DFT-PBEsol run on Ga3AlBAs5 [R3m] finished: volume = 21 Å³/atom
DFT (LDA) run on RhCu2Ga [#123], uniaxial strain ε = +2% along [110] finished: volume = 12 Å³/atom
vdW-DF-cx run on Rb2BiSbO4 [C2], +3% uniaxial strain along [100] (remark: doubtful: it relaxed to a cell whose proportions differ from the given one's by over 8%) finished: volume = 20 Å³/atom
GFN1-xTB (tight binding) run on RuNi3Si8 [#221] finished: volume = 15 Å³/atom
MACE-MPA-0 (machine-learned potential) run on Y4AgCd [P4/mmm] finished: volume = 28 Å³/atom
DFT-r2SCAN run on CsInW2O8 [#164], -3% (10-10) biaxial strain finished: volume = 20 Å³/atom
rVV10 run on InGaTe3 [#36] finished: volume = 33 Å³/atom
Stillinger-Weber (force field) run on CdZn2Te3 [#157] finished: volume = 30 Å³/atom
AM05 run on HfMo2C3 [#164] finished: volume = 11 Å³/atom
GFN1-xTB (tight binding) run on SnSi5C6 [P31m] finished: volume = 12 Å³/atom
PET-MAD-S 1.6 (machine-learned potential) run on AgCuCdGeS4 [#82] finished: volume = 21 Å³/atom
DFT-r2SCAN run on LuTaO4 [#88] finished: volume = 12 Å³/atom; vs observed: LuTaO4 (P2/c): volume = 11.92 Å³/atom (diffraction)
r²SCAN+D3(BJ) run on SrAgSi [#119] finished: volume = 25 Å³/atom
DFT-r2SCAN run on KScHf2O6 [Imm2] finished: volume = 13 Å³/atom
DFT-HSE06 run on SrCaSb2O4Cl2 [#38] finished: volume = 18 Å³/atom
optB88-vdW run on BeLi2SnS4 [#82] finished: volume = 20 Å³/atom